First-principles data

* TiCu₂Al (Fm3̄m, cubic): PBEsol volume per atom 13 Å³ per atom; vs experimental value: volume 13.66 Å³/atom (diffraction)
* Sr2PbO3 (Immm): MACE-MPA-0 (machine-learned potential) volume per atom 18 Å³ per atom